Simulation summary

Au2HgGeTe4 (I-42m); MACE-MPA-0 (machine-learned potential) (remark: without LO-TO splitting); highest phonon wavenumber at q = 0 (without LO–TO splitting): 160 cm⁻¹
orthorhombic CsLiCu2Br4 (I222); r2SCAN (remark: without LO-TO splitting); highest phonon wavenumber at q = 0 (without LO–TO splitting): 306 cm⁻¹
hexagonal ScHAt2 (P6_3/mmc), fixed YHAt2 cell; rVV10 (remark: without LO-TO splitting); highest phonon wavenumber at q = 0 (without LO–TO splitting): 823 cm⁻¹
delafossite AgAlO2 (R-3m), pressure: 1.5 GPa; PBEsol (remark: without LO-TO splitting); highest phonon wavenumber at q = 0 (without LO–TO splitting): 702 cm⁻¹ [lab value: AgAlO2 (3-layer polytype, R-3m) at ambient pressure: highest zone-centre phonon = 711 cm⁻¹ (powder, Raman)]
SnGeSi6 (Pmm2), at 4 GPa; HSE06 (remark: without LO-TO splitting); highest phonon wavenumber at q = 0 (without LO–TO splitting): 518 cm⁻¹
BaCu2SiS4 (I-42m); LDA (remark: without LO-TO splitting); highest phonon wavenumber at q = 0 (without LO–TO splitting): 522 cm⁻¹
tetragonal InAl2P2Sb (I-4m2), pressure: 2 GPa; r2SCAN (remark: without LO-TO splitting); highest phonon wavenumber at q = 0 (without LO–TO splitting): 415 cm⁻¹
rhombohedral Cd2Zn3S2Te3 (R3m), (0001) plane strained biaxially by +0.8%; HSE06 (remark: without LO-TO splitting); highest phonon wavenumber at q = 0 (without LO–TO splitting): 311 cm⁻¹
trigonal HfPtSSe3 (P3m1); r2SCAN+D3(BJ) (remark: without LO-TO splitting); highest phonon wavenumber at q = 0 (without LO–TO splitting): 308 cm⁻¹
trigonal In2GaAsSb2 (P3m1); PBEsol (remark: without LO-TO splitting); highest phonon wavenumber at q = 0 (without LO–TO splitting): 212 cm⁻¹
Cd5S2Se3 (R3m), +1% biaxial strain in the (0001) plane, other dimensions held; PET-OMat-S (machine-learned potential) (remark: without LO-TO splitting); highest phonon wavenumber at q = 0 (without LO–TO splitting): 267 cm⁻¹
rhombohedral CuGaW2O6 (R3), (0001) plane strained biaxially by +0.8%; PBEsol (remark: without LO-TO splitting); highest phonon wavenumber at q = 0 (without LO–TO splitting): 634 cm⁻¹
orthorhombic Pt2IrZn (Cmmm); PET-OMat-S (machine-learned potential) (remark: without LO-TO splitting); highest phonon wavenumber at q = 0 (without LO–TO splitting): 194 cm⁻¹
tetragonal Cd4SSeTe2 (P-42m); PET-OMAD-S+D3(BJ) (machine-learned potential) (remark: without LO-TO splitting); highest phonon wavenumber at q = 0 (without LO–TO splitting): 260 cm⁻¹
rhombohedral CdZn3Se4 (R3m), (11-20) plane strained biaxially by -1.2%; PET-OMAD-S (machine-learned potential) (remark: without LO-TO splitting); highest phonon wavenumber at q = 0 (without LO–TO splitting): 238 cm⁻¹
trigonal Hg3SSe2 (P3m1), under uniaxial strain of -2.4% in the [11-20] direction; PET-MAD-S 1.6 (machine-learned potential) (remark: without LO-TO splitting); highest phonon wavenumber at q = 0 (without LO–TO splitting): 263 cm⁻¹
AgCu2Al (I4/mmm); EAM (force field) (remark: without LO-TO splitting); highest phonon wavenumber at q = 0 (without LO–TO splitting): 262 cm⁻¹
Ca2BiIO6 (R3); AM05 (remark: doubtful: it relaxed to a cell whose proportions differ from the given one's by over 8%; without LO-TO splitting); highest phonon wavenumber at q = 0 (without LO–TO splitting): 548 cm⁻¹
tetragonal Be4CdTe5 (I-4m2); PBEsol (remark: without LO-TO splitting); highest phonon wavenumber at q = 0 (without LO–TO splitting): 516 cm⁻¹
HfSH2 (R3m), on the lattice of HfSeH2; PBEsol (remark: without LO-TO splitting); highest phonon wavenumber at q = 0 (without LO–TO splitting): 1402 cm⁻¹
orthorhombic ZnAl2O4 (Imma); r2SCAN (remark: without LO-TO splitting); highest phonon wavenumber at q = 0 (without LO–TO splitting): 762 cm⁻¹ [lab value: ZnAl2O4 (Fd-3m): highest zone-centre phonon = 758 cm⁻¹ (single crystal, Raman)]
monoclinic ZrTi2O6 (Cm), pressure: 5 GPa; PBEsol (remark: without LO-TO splitting); highest phonon wavenumber at q = 0 (without LO–TO splitting): 812 cm⁻¹
Heusler MnFe2Si, (110) plane strained biaxially by +1.6%; PBEsol (remark: without LO-TO splitting); highest phonon wavenumber at q = 0 (without LO–TO splitting): 359 cm⁻¹
orthorhombic Mg3MoN4 (Pmn2_1); PET-OMAD-S (machine-learned potential) (remark: without LO-TO splitting); highest phonon wavenumber at q = 0 (without LO–TO splitting): 886 cm⁻¹